With r²SCAN, we obtain for WTa3O8 (Cm, #8) (at 6 gigapascals) a cell volume per atom of 12.9 Å³/atom. Calculations on In2AlSbAs2 (I-4m2) (-2% biaxial strain in the (001) plane) with GGA-PBE yield a strain along the (001) plane normal of 2.088 %. Calculations on cubic ScN (+3.6% biaxial strain in (001), no Poisson relaxation) with PW91 yield an E_strain of 39.83 meV/atom and an average of the two in-plane principal stresses (tension taken as positive) of 14.09 GPa. With PET-OMat-S (machine-learned potential), we obtain for C54 TiSi2 (under biaxial strain of +2% in the (001) plane) a cell volume per atom of 14.6 Å³/atom. Experiment gives unstrained TiSi2 (Fddd) a volume of 14.14 Å³/atom (diffraction). With SevenNet-l3i5 (machine-learned potential), we obtain for Mo7Ru (Im-3m, #229) a cell volume per atom of 15.8 Å³/atom. With GGA-PBE, we obtain for a sheet of WMoSe3Te (remark: doubtful) an IP of 5.28 eV. Calculations on MoCrGe2S2 (P2/m, #10) (under biaxial strain of -3% in the (001) plane) with GGA-PBEsol yield a total magnetic moment per atom of 0.00 μB per atom. Calculations on Ni3Cu3Sn2 (Amm2, #38) with LAK yield a cell volume per atom of 14.0 Å³/atom. Calculations on CdTiO3 (Pnma) with PBE+U yield a computed lowest direct bandgap of 2.494 eV. As measured, it has a band gap of 2.8 eV (powder, diffuse reflectance). With PBE+D3(BJ), we obtain for 3R-WS2 (R3m) (-3.6% biaxial strain in the (0001) plane) a cell volume per atom of 16.4 Å³/atom. Measurements on unstrained WS2 (R3m) find a volume of 17.74 Å³/atom (diffraction). With DFT-LDA, we obtain for In5AlSb4As2 (Cm, #8) a computed bandgap energy of 0.00 eV. With GGA-PBE, we obtain for h-WO3 (P6/mmm, #191) a computed bandgap energy of 0.68 eV. Experimentally, WO3 (hexagonal, P6/mmm) has a band gap of 2.74 eV (nanostructure, UV-vis diffuse reflectance). With GGA-PBE, we obtain for GaAl2N3 (Cm, #8) a cell volume per atom of 11.0 Å³/atom. Calculations on ZnSiN2 (P3m1, #156) (under biaxial strain of +1.5% in the (0001) plane) with LAK yield a computed bandgap energy of 1.23 eV. Calculations on ordered In0.5Ga0.5P0.5As0.5 (P3m1, #156) with PET-MAD-S 1.6 (machine-learned potential) yield a cell volume per atom of 24.2 Å³/atom. With GGA-PBEsol, we obtain for a nanosheet of TiSnF8 an E_vac − E_CBM of 6.54 eV. Calculations on GdAu2Ga2 (P4/nmm, #129) with PBE+U yield a total magnetic moment per atom of 0.00 μB per atom. With AM05, we obtain for Sc2GaN3 (P3m1) a mh* (harmonic average over directions) of 3.416 m_e. With DFT-LDA, we obtain for WGe2SiO8 (C2/m, #12) a bulk modulus B0 of 254 GPa. Calculations on BiTe (R-3m, #166) with r2SCAN+D4 (remark: doubtful) yield a ⟨vF⟩ of 11.30 10⁵ m/s. With PET-MAD-S 1.6+D3(BJ) (machine-learned potential), we obtain for SiO2 (C2/c, #15) (uniaxially strained by -3% along [001]) a cell volume per atom of 13.3 Å³/atom. Measurements on unstrained SiO2 (C2/c) find a volume of 17.22 Å³/atom (diffraction). Calculations on ordered Cd0.5Zn0.5S (P3m1, #156) (+3% biaxial strain in (10-10), no Poisson relaxation) with GGA-PBEsol yield a conduction-band effective mass of 0.13 m_e. Calculations on ordered Cd0.2Hg0.8S0.2Te0.8 (Imm2, #44) with Stillinger-Weber (force field) yield a bulk modulus B0 of 46 GPa. Calculations on Cs2ZrF4Br2 (P4/mmm) with GGA-PBEsol yield a density of states at the Fermi level of 0.390 states/eV per atom, a single-crystal elastic constant C11 of 71.65 GPa, a single-crystal elastic constant C12 of 18.73 GPa, a single-crystal elastic constant C13 of 5.02 GPa, a single-crystal elastic constant C33 of 17.25 GPa and a single-crystal elastic constant C44 of 6.36 GPa. Calculations on ordered BiSbS1.5Te1.5 (Cm, #8) with GGA-PBE yield a computed bandgap energy of 0.57 eV. Calculations on 4H-SiC (under biaxial strain of -0.8% in the (0001) plane) with GGA-PBE yield an E_strain of 2.526 meV/atom and an average of the two in-plane principal stresses (tension taken as positive) of -4.812 GPa. With GGA-PBEsol, we obtain for Ti2MoVSi4 (Pmm2, #25) a N(E) within ~0.2 eV of EF of 0.593 states/eV per atom. With DFT-LDA, we obtain for ordered Sc0.5Al0.5N (P-6m2, #187) a mh* (harmonic average over directions) of 0.402 m_e. Calculations on AuGaTe2 (Cmmm) (P4/mmm order with 67% unlike pairs) with GGA-PBEsol (remark: doubtful: it includes the strain energy of another functional's geometry) yield an energy relative to the ordered P4/nmm structure of -4.365 meV/atom. Calculations on a nanosheet of SnPtS3Se (+6% uniaxial strain along the shortest lattice vector, other dimensions fixed) with GGA-PBE (remark: doubtful) yield an IP of 6.22 eV. With GGA-PBEsol, we obtain for Fe7Co5Ni2 (P2/m, #10) (uniaxially strained by -2% along [001]) a total magnetic moment per atom of 2.05 μB per atom. Calculations on NaAgBrI (R3m, #160) with GGA-PBE yield a cell volume per atom of 29.4 Å³/atom.